Computed values

hexagonal Ag₂Cu [P6₃/mmc, #194] | r2SCAN | ρ(300 K): 3.6 uOhm cm
H6S2IBr [R3m] | PET-OMAD-S+D3(BJ) (machine-learned potential) | bulk modulus: 17 GPa
Rb2KInI4 [P2/m] | mTASK (remark: doubtful) | hole effective mass (harmonic mean over directions): 2.239 m0
rhombohedral Co₃RuGeSi₃ [R3, #146] | r2SCAN+rVV10 | magnetic moment per atom: 0.15 μB per atom
ZnHfN2 [I-42d] | LDA (remark: doubtful: it includes the strain energy of another functional's geometry) | energy difference ΔE with respect to the P3m1 phase: 126.3 meV atom⁻¹
fct iron platinum | LDA | mean density of states in a window of roughly ±0.2 eV centred on EF: 0.658 states/eV per atom | mean Fermi speed: 4.915 10⁵ m/s | spin polarisation of the electronic states near the Fermi level: -29.57 % | max. atomic spin moment ms: 2.806 μ_B [experiment: ordered moment 2.8 μB (for Fe, by neutron diffraction, on a bulk sample)]
monoclinic ScAlSi₂O₇ [C2, #5], in the LuAlSi₂O₇ lattice | PBE0 | calculated band gap Eg: 6.99 eV
BaSr2CaSe2S2 [P2/m] | r2SCAN | orientationally averaged electronic relative permittivity εr,∞: 4.615 | n∞ (orientational average): 2.148
hexagonal LaIrAu [P-6m2, #187] | GAM (remark: doubtful: it relaxed to a cell whose proportions differ from the given one's by over 8%) | atomic volume: 24.1 A^3/atom
tetragonal LaIrSiC [P4/nmm, #129] | HSE06 | lowest ω_opt(Γ) (< 0 if imaginary): 82.43 cm-1
Ba2ZnO2I2 [C2/m] | HSE06 | calculated Eg^dir: 4.771 eV
tetragonal CaLaRu₂Sn₂ [P4mm, #99] | r2SCAN+rVV10+SOC | mean density of states in a window of roughly ±0.4 eV centred on EF: 0.540 states/eV per atom
orthorhombic LaLuSe₃ [Pnma, #62] | r2SCAN+D3(BJ)-ATM (remark: without LO-TO splitting) | highest phonon wavenumber at q = 0 (without LO–TO splitting): 211 cm-1
monoclinic Ca₂MgTeO₆ [C2/m, #12] | OFR2 | conduction-band effective mass: 0.53 m0
trigonal Sn₃S₂Se₄ [P3m1, #156] | rVV10 | formation energy per atom: -0.35 eV per atom
rhombohedral TaPt [R-3m, #166] | rMS-RPBEl | formation energy per atom: -0.38 eV per atom
orthorhombic WRuAl₂ [Ama2, #40], in the WRuIr₂ lattice | HSE06 | calculated band gap Eg: 0.00 eV
rhombohedral HfWTi₂C₄ [R3m, #160] | r2SCAN | lowest ω_opt(Γ) (< 0 if imaginary): 86.09 cm-1
orthorhombic NbCo₅ [Cmmm, #65] | PBEsol | aggregate compressional wave velocity VP: 6.355 km s⁻¹ | transverse acoustic velocity vT in polycrystalline form: 3.416 km s⁻¹ | θD from elastic constants: 506.5 K
monoclinic InAl₃N₃As [Pm, #6] | SevenNet-l3i5 (machine-learned potential) | formation energy per atom: -0.65 eV per atom
orthorhombic IrPt₃ [Pmmm, #47] | PBEsol | formation energy per atom: 0.06 eV per atom
rhombohedral tin diselenide [R-3m, #166] | DD-RSH-CAM | calculated Eg^dir: 1.415 eV [experiment: SnSe2 (P-3m1): smallest direct gap 1.62 eV (optical measurement)]
hexagonal Zr₃O [P6₃22, #182] | WC | mean density of states in a window of roughly ±0.2 eV centred on EF: 0.728 states/eV per atom
Ga2Al2N3P [Cmm2], +1% biaxial strain in the (001) plane | PBEsol | lowest ω_opt(Γ) (< 0 if imaginary): 147.6 cm-1